* C18H12 (C2/c), at 2 GPa: HISS computed min. direct gap 3.294 eV, hole effective mass (harmonic mean over directions) 1.487 m_0; vs expt.: C18H12 (C2/c) at ambient pressure: optical gap 3.3 eV (20 K, transmission EELS)
* Sn₂PtPdS₆ (Cm, no. 8): BEEF-vdW computed min. direct gap 1.412 eV
* YSc4GaN6 (P3m1), on the lattice of YSc4InN6: TPSSh computed min. direct gap 1.902 eV
* Na2AlScTe4 (P2/m): HSE06 computed min. direct gap 0.945 eV